Calculated properties

Task: estimate the a learned potential, at 300 K with vibrations, on a structure that the potential relaxed and DFT didn't result for ordered ZnSe₀.₂₅S₀.₇₅ (I4̄2m, No. 121).
Answer: mean atomic volume at T = 300 K from a machine-learned force field with lattice vibrations 20.49 Å³ per atom

Task: estimate the r²SCAN result for L12 Fe3Ni (Pm-3m).
Answer: E_form 0.02 eV per atom

Q: What does the RPA on the volume (on r2SCAN's orbitals) give for Ag₂PbGeS₄ (Ama2, No. 40)?
A: The RPA equilibrium volume is 22.13 Å³ per atom.

Q: What does r²SCAN give for Na2W2O7 (Cmc21)?
A: The atomic volume is 12.6 Å³ per atom.
As measured, Na2W2O7 (Cmce) has a volume of 14.36 Å³/atom (diffraction).

Task: estimate the r²SCAN result for Yb2Fe3O7 (P63/mmc).
Answer: net magnetic moment μ 0.00 μB/atom

Task: estimate the r²SCAN result for ZrAsTe (Immm, No. 71).
Answer: shear modulus 45 GPa and Young's modulus E 112 GPa

Task: estimate the r²SCAN result for BaCrN₂ (Cmce, No. 64).
Answer: bulk modulus 89 GPa

Task: estimate the HSE result for BaSe₂S (P4̄2₁m, No. 113).
Answer: computed band gap 1.92 eV

Q: What does r2SCAN+rVV10 give for Li₂AgBi (F4̄3m, No. 216)?
A: The net magnetic moment μ is 0.00 μB/atom.

Task: estimate the r2SCANh result for SrV₃O₇ (Pmmn, No. 59).
Answer: net magnetic moment μ 0.00 μB/atom

Q: What does the RPA on formation and cohesion (on r2SCAN's orbitals) give for corundum-type In₂O₃?
A: The RPA cohesive energy is 4.31 eV per atom.
When In2O3 (cubic, Ia-3) is measured, the cohesive energy is 2152 kJ/mol (atomization energy at 0 K).

Q: What does r²SCAN give for the LaCo₂H₆(111) surface (Cmmm, No. 65)?
A: The VBM depth below vacuum is 4.01 eV.

Q: What does r²SCAN give for Zn₂Sn₂Sb₃N (C2, No. 5)?
A: The crystallographic density D_x is 6.03 g/cm3, the formation energy with respect to competing phases is 134 meV atom⁻¹, the cohesive energy is 2.71 eV per atom and the electronic density of states at the Fermi level N(E_F) is 0.02 per eV per atom.

Task: estimate the PBEsol+DMFT at 600 K with a fixed double counting result for MnNiSi (Pnma).
Answer: percentage of magnetic-ion-derived states at the poorer edge of the DMFT gap E_g, reported as 0 if E_g is zero or set by a wide band 0.00 %

Q: What does r²SCAN give for ThUC2 (R-3m)?
A: The E_form is -0.36 eV per atom.

Q: What does HSE give for Li₃FeSi₂O₇ (P2₁, No. 4)?
A: The computed direct band gap is 3.57 eV.

Task: estimate the rev-vdW-DF2 result for Li3P11 (Cm).
Answer: atomic volume 20.4 Å³ per atom

Task: estimate the r2SCAN+U result for double perovskite Sr₂ZnTeO₆ (I4/m, No. 87).
Answer: atomic volume 12.6 Å³ per atom

Q: What does r2SCAN+rVV10 give for ordered K₀.₈Na₀.₂Cl (R3̄m, No. 166)?
A: The shear modulus is 11 GPa and the Young's modulus E is 29 GPa.

Q: What does HSE06 fit to orders give for NiTeO₃ (Pnma, No. 62) (transition: Néel)?
A: The mean-field T_N from exchange constants fitted to magnetic orderings in HSE06 is 88 K, the HSE06 Weiss constant from a fit to ordered spin states is -85 K, the magnon bandwidth W from a fit to HSE06 energies of magnetic configurations is 23 meV and the spin-wave velocity (HSE06, total-energy mapping) is 8.7 km/s.

Q: What does r2SCAN+DMFT at 600 K with a fixed double counting, paramagnetic give for Ti₈C₄O₃ (C2/m, No. 12)?
A: The DMFT-calculated electronic gap of the paramagnet is 0.0 eV, the DMFT mass renormalization is 1.15, the instantaneous on-site magnetic moment m_inst (DMFT) is 1.515 Bohr magnetons and the long-time μ_loc (DMFT) is 0.10 Bohr magnetons.

Q: What does r²SCAN give for wolframite-type ScTaO₄ (P2/c, No. 13)?
A: The atomic volume is 11.7 Å³ per atom.

Task: estimate the r²SCAN result for the La₃ThH₈(110) surface (Pm3̄m, No. 221).
Answer: specific surface energy 1.06 J m⁻²

Task: estimate the AFQMC on the volume (with the RPA's size correction) result for Al₂Se₂S (Cc, No. 9).
Answer: V_0 (AFQMC) 23.74 Å³ per atom, AFQMC volume correction -2.7 % and bulk modulus K calculated with AFQMC 35.8 GPa